Simulation summary

Formula & Space group & Case & Method & Remark & Atomic volume [A^3/atom] & expt. \\
\hline
Ag6In & C2/m & - & SG4 & - & 17.3 & - \\
Cs2SiP2 & Ibam & - & MACE-MPA-0 (machine-learned potential) & - & 32.9 & volume = 32.66 Å³/atom (diffraction) \\
Nb4TaC2N3 & P-6m2 & - & AM05 & - & 10.8 & - \\
LiY2RuO6 & P21/c & - & DFT (PBEsol) & not the ground state & 11.1 & - \\
SrRh$_{2}$P$_{2}$ & #154 & - & DFT (PBEsol) & - & 18.0 & - \\
SSeSn$_3$Te & Cm & - & PBE0-1/3 & - & 29.1 & - \\
SnSi3 & P-4m2 & +3% uniaxial strain along [100] & DFT (PBEsol) & - & 23.5 & - \\
InAl$_{2}$NP$_{2}$ & #156 & P = 8 GPa & rSCAN & - & 17.3 & - \\
In2S3 & I41md & - & SCAN+rVV10 & - & 29.7 & In2S3 (R-3c): volume = 21.83 Å³/atom (diffraction) \\
Mn2Bi & P4/nmm & - & MS-B86bl & not the ground state; doubtful & 19.6 & - \\
AuSn$_{2}$ & #58 & - & HISS+SOC & - & 24.7 & AuSn2 (Pbca): volume = 23.72 Å³/atom (diffraction) \\
Na$_{2}$LiTaS$_{4}$ & #111 & +1% uniaxial strain parallel to [100] & HSE06 hybrid DFT & - & 36.8 & - \\
WTlOIBr3 & Cm & - & rVV10 & - & 27.8 & - \\
Cd$_{2}$InSbO$_{6}$ & #146 & - & DFT-LDA & - & 12.3 & - \\
Ru$_{4}$Zn$_{2}$SnGe & #123 & - & SevenNet-l3i5 (machine-learned potential) & - & 14.5 & - \\
Tl4Au4Se2TeS & Imm2 & - & DFT-LDA & - & 26.3 & - \\
Ag$_{2}$FeVS$_{4}$ & #38 & - & r2SCAN meta-GGA & not the ground state & 21.3 & - \\
Zr2Ti2PbP & I4mm & - & HSE06 hybrid DFT & - & 18.8 & - \\
Pd$_{2}$PtAg & #123 & - & PBEsol+SOC & - & 15.1 & - \\
CoCuCrS4 & P222 & - & r2SCAN+rVV10 & doubtful & 19.8 & - \\
NbNi$_{2}$Mg & #123 & - & DFT-LDA & - & 14.1 & - \\
AgAl$_2$RuTi$_2$ & P$\bar{6}$m2 & - & DFT (PBEsol) & - & 15.2 & - \\
L12 Fe$_{3}$Ga & - & (001) plane strained biaxially by +2% & PET-OMat-S (machine-learned potential) & - & 12.3 & unstrained Fe3Ga (Pm-3m): volume = 12.45 Å³/atom (diffraction) \\
NaCuSe & #194 & - & OFR2 & - & 19.5 & NaCuSe (P4/nmm): volume = 19.11 Å³/atom (diffraction) \\